{"formula": "Si11GeN16", "sg": "P1", "case": "+1% uniaxial strain along [001]", "xc": "r²SCAN", "longest center-to-vertex distance in the N coordination polyhedron [Å]": 1.839, "mean transverse strain ε_trans [%]": -0.241}
{"formula": "cubic barium titanate", "sg": "Pm-3m, no. 221", "xc": "HSE06", "calculated Eg (direct) [eV]": 3.171, "lab value": "band gap = 3.41 eV (thermal gap from high-temperature equilibrium conductivity (above 600 C), conductivity minimum vs PO2)"}
{"formula": "Ga3AlN3P", "sg": "P3m1, no. 156", "xc": "PBEsol", "lattice constant a [Å]": 3.317, "lattice parameter c [Å]": 11.08, "density [g/cm3]": 4.862, "⟨dNN⟩ [Å]": 1.978, "shortest N–X distance (X in the first shell) [Å]": 1.887, "longest center-to-vertex distance in the N coordination polyhedron [Å]": 2.009}
{"formula": "SrMnO3", "sg": "P63/mmc", "xc": "PBEsol+U", "V/N [Å³/atom]": 12.4}
{"formula": "TaW2Mo2", "sg": "Fmm2, no. 42", "case": "strained +1.5% in shear between [001] and [100]", "xc": "EAM (force field)", "energy relative to the unstrained structure [meV per atom]": 1.372, "shear component of the stress tensor [GPa]": 1.818}
{"formula": "SnO2", "sg": "P3221", "xc": "PBE", "V/N [Å³/atom]": 18.3, "lab value": "SnO2 (P42/mnm): volume = 11.92 Å³/atom (diffraction)"}
{"formula": "rhombohedral potassium niobate", "sg": "R3m, no. 160", "case": "+1% axial strain in the [0001] direction", "xc": "PET-MAD-S 1.6 (machine-learned potential)", "V/N [Å³/atom]": 13.2, "lab value": "unstrained KNbO3 (P4mm): volume = 12.98 Å³/atom (diffraction)"}
{"formula": "Al4InN5", "sg": "R-3m, no. 166", "xc": "r²SCAN", "orientationally averaged effective hole mass (harmonic average) [m_0]": 0.647}
{"formula": "hcp Cu", "sg": "P63/mmc", "case": "+3% biaxial strain in the (11-20) plane, other dimensions held", "xc": "PBEsol", "average DOS within approximately ±0.2 eV of the Fermi level [states/eV per atom]": 0.333, "average electron speed at the Fermi level [10⁵ m/s]": 9.589}
{"formula": "Co4InBi", "sg": "P-6m2, no. 187", "case": "at p = 12 GPa", "xc": "PBEsol", "net magnetization [μB per atom]": 0.43}
{"formula": "Ga4TeSeS2", "case": "atomically thin sheet", "xc": "B3LYP+D3(BJ)-ATM", "remark": "doubtful", "E_vac − E_VBM [eV]": 6.02}
{"formula": "SnGeSSe", "sg": "R3m, no. 160", "xc": "SCAN", "formation energy from the elements [eV atom⁻¹]": -0.28}
{"formula": "AuCuSn2", "sg": "R3, no. 146", "case": "(0001) in-plane biaxial strain of -1%", "xc": "r²SCAN", "lattice strain perpendicular to the (0001) planes [%]": 0.712}
{"formula": "BaCdSb2", "sg": "I4/mmm, no. 139", "xc": "r²SCAN", "V/N [Å³/atom]": 32.5}
{"formula": "Ti2MoN3", "sg": "Immm, no. 71", "case": "at p = 4 GPa", "xc": "r²SCAN", "longest center-to-vertex distance in the Ti coordination polyhedron [Å]": 2.131, "change in cell volume [%]": -1.241}
{"formula": "Li4FeF7", "sg": "F-43m", "xc": "r²SCAN", "largest atomic spin magnetic moment [Bohr magnetons]": 4.269}
{"formula": "Hf2TiVN4", "sg": "Cmmm, no. 65", "case": "(001) in-plane biaxial strain of +1%", "xc": "MACE-MPA-0 (machine-learned potential)", "V/N [Å³/atom]": 10.8}
{"formula": "CoZnSnO4", "sg": "Imma, no. 74", "xc": "r²SCAN", "largest atomic spin magnetic moment [Bohr magnetons]": 2.670}
{"formula": "niningerite (magnesium sulfide)", "case": "at p = 2.5 GPa", "xc": "GW (G₀W₀@PBE)", "calculated bandgap [eV]": 4.26}
{"formula": "Cs2SnGeBr6", "sg": "P4/m, no. 83", "xc": "MACE-MPA-0 (machine-learned potential)", "V/N [Å³/atom]": 38.2}
{"formula": "Zn3S2Se", "sg": "P3m1, no. 156", "xc": "PET-OMat-S (machine-learned potential)", "G_Hill [GPa]": 31.51, "polycrystalline Young's modulus (Hill) [GPa]": 81.18, "C11 [GPa]": 113.9, "C12 [GPa]": 42.36, "C13 [GPa]": 34.86, "C33 [GPa]": 122.7}
{"formula": "TaNb3P4", "sg": "R-3m", "xc": "r²SCAN", "average DOS within approximately ±0.2 eV of the Fermi level [states/eV per atom]": 0.722}
{"formula": "Pb2TiSnO6", "sg": "I4mm, no. 107", "case": "at p = 1.5 GPa", "xc": "PBE", "V/N [Å³/atom]": 14.5}
{"formula": "MgTiAgTl", "sg": "F-43m", "xc": "PBE", "total DOS at the Fermi energy [states/eV per atom]": 0.703, "average electron speed at the Fermi level [10⁵ m/s]": 2.604, "G_Hill [GPa]": 31.00, "polycrystalline Young's modulus (Hill) [GPa]": 81.87, "C11 [GPa]": 98.62, "C12 [GPa]": 64.56}
{"formula": "1T-niobium diselenide", "xc": "TPSS", "remark": "doubtful: it includes the strain energy of another functional's geometry", "formation energy from the elements [eV atom⁻¹]": -0.82}
{"formula": "SnPtTe4", "sg": "P3m1, no. 156", "xc": "PBEsol", "average DOS within approximately ±0.2 eV of the Fermi level [states/eV per atom]": 0.329}
{"formula": "Ti5Mn2Co21", "sg": "P-3m1", "xc": "PBE", "lattice constant a [Å]": 5.041, "lattice parameter c [Å]": 14.39}
{"formula": "Li2NbBiO6", "sg": "R3, no. 146", "case": "+4.5% equibiaxial strain in (0001), other strain components zero", "xc": "PBEsol", "remark": "doubtful", "orientationally averaged effective hole mass (harmonic average) [m_0]": 3.457}
{"formula": "HfZrN2", "sg": "P4/mmm, no. 123", "xc": "PET-OMat-S (machine-learned potential)", "bulk elastic modulus [GPa]": 247}
{"formula": "Bi2FeAlO6", "sg": "R3, no. 146", "xc": "rSCAN", "net magnetization [μB per atom]": 0.50}
{"formula": "InAl5", "sg": "C2/m", "xc": "PBE", "calculated bandgap [eV]": 0.00}
{"formula": "CoNi2Cu", "sg": "P2/m", "case": "-1.2% biaxial strain in the (010) plane", "xc": "MACE-MPA-0 (machine-learned potential)", "V/N [Å³/atom]": 11.0}